With PBEsol, we obtain for MnB2 [P6/mmm, #191] a V/N of 7 Å³ per atom. Measurements on it find a volume of 7.93 Å³/atom (diffraction).
Calculations on Mo6RaO12 [C2/m, #12] with HSE06 yield a V/N of 14 Å³ per atom.